We ran PET-OMat-S (machine-learned potential) on Al1 Pd1 Pt5 Zn1 (space group I2₁2₁2₁) and found that its B_0 is 193 GPa. When an atomically thin sheet of Al3 B1 N4 is calculated with DFT (PBE), the computed E_g is 2.95 eV. When Ag1 Cu2 Ni1 (space group I4̄m2) is calculated with PET-OMat-S (machine-learned potential), the lowest zone-centre optic mode frequency (negative when imaginary) is 130.0 1/cm. When a neutral Cu vacancy defect (Vac_Cu) in Ag2 Cu1 Mo2 (space group I4mm) (vs. pure elements, 25 atoms/cell) is calculated with DFT (PBE), the defect formation energy is 1.22 eV. We ran DFT (PBE) on the (001) surface of rock-salt YBi (space group Fm-3m) (9.4 Å film) (remark: doubtful: it includes the strain energy of another functional's geometry) and found that its surface energy is 0.46 J m-2. When hcp elemental magnesium is calculated with MEAM (force field), the atomic volume is 23.2 Å3/atom. When Mg (P63/mmc) is measured, the volume is 23.79 Å³/atom (diffraction). We ran HSE06@PBE on Al2 In1 P3(112̄0) surface (space group P3m1) (slab thickness = 7.9 Å) and found that its computed minimum direct energy gap is 2.306 eV. When a slab cut parallel to the (110) plane of Mn2 Ni1 Pd1 (slab thickness of about 8 Å, indexed in the ordered cell, Mn atoms nearest the surface replaced with Cr) is calculated with r2SCAN meta-GGA, the density of states within about 0.2 eV of the Fermi energy is 0.687 states/eV per atom, the spin polarization near E_F is 11.51 % and the highest spin moment of any atom is 3.738 Bohr magnetons. We ran DFT (PBEsol) on Au incorporated on the Ag sublattice (Au_Ag) in Ag1 Al3 (space group C2/m) (1/9 substitution) and found that its energy of substitution is -0.49 eV. When Au2 Cu1(0001) surface (space group P3̄m1) (slab thickness = 6.6 Å) is calculated with PW91, the work function Φ is 4.72 eV. We ran r2SCAN+D3(BJ)-ATM on Cd incorporated on the Zn sublattice (Cd_Zn) in Th2 Zn1 (space group I4/mcm) (doped with 25% cadmium) and found that its density of states within about 0.4 eV of the Fermi energy is 1.025 states/eV per atom. We ran SCAN on a slab cut parallel to the (001) plane of silver monochloride (thickness ≈ 11 Å, Cu substituted for the outermost Ag) and found that its EA is 4.62 eV. When Sc2YInO6 (space group R3) is calculated with DFT-LDA, the ε(0) is 16.6. We ran DFT (PBEsol) on a neutral Al vacancy defect (Vac_Al) in aluminium nitride (space group F4̄3m) (32-atom host supercell) and found that its computed maximum bandgap in the neighbourhood of the Fermi energy is 2.420 eV and its computed E_gap (HOMO-LUMO) is 0.655 eV. Measurements on undoped AlN (zincblende, F-43m) find a band gap of 5.4 eV (298 K). When Sn substituting for Al (next to 6 Al and 6 Ti) in TiNbAlC (space group P-6m2) (25% Sn) is calculated with DFT (PBEsol), the density of states within about 0.4 eV of the Fermi energy is 0.366 states/eV per atom. When the (010) surface of TiIrO4 (space group Cmmm) (13.0 Å film) is calculated with MACE-MPA-0 (machine-learned potential), the surface energy is 0.57 J m-2. We ran PBE+D3(BJ) on an atomically thin sheet of Nb1 Se4 Y1 (space group P2/m) (1-layer-thick film) and found that its formation energy per atom is -0.98 eV atom⁻¹. We ran PET-OMat-S+D3(BJ) (machine-learned potential) on Ga2 S1 Te1 (space group R3m) and found that its formation energy per atom is -0.45 eV atom⁻¹. We ran DFT-LDA on Ge1 Si1 W1(100) surface (space group Ibam) (slab thickness = 8.0 Å) (remark: doubtful: it includes the strain energy of another functional's geometry) and found that its surface energy is 2.26 J m-2. We ran rev-vdW-DF2 on an atomically thin sheet of Hf1 S1 Se5 Sn2 (space group Cm) (number of layers: 2) and found that its computed E_g is 0.28 eV. We ran r2SCAN meta-GGA on Sb substituting for Te in α-GeTe (space group R3m) (1 in 16) (remark: doubtful) and found that its c is 11.20 Å. We ran PET-OMat-S (machine-learned potential) on Fe incorporated on the Ti sublattice (Fe_Ti) in Mo4 Ta1 Ti1 W2 (space group R3̄m) (1/4 substitution) and found that its energy of substitution is 1.31 eV. We ran DFT (PBEsol) on Au substituting for Cu in AlCu (space group P63/mmc) (5.56% Au) and found that its density of states within about 0.4 eV of the Fermi energy is 0.237 states/eV per atom. We ran HSE06@PBE on a neutral S vacancy defect (Vac_S) in tungstenite (tungsten(IV) sulfide) (space group P6₃/mmc) (24-atom host supercell) and found that its computed maximum bandgap in the neighbourhood of the Fermi energy is 0.993 eV and its computed E_gap (HOMO-LUMO) is 0.993 eV. Experiment gives undoped WS2 (2H, P63/mmc) a band gap of 1.35 eV.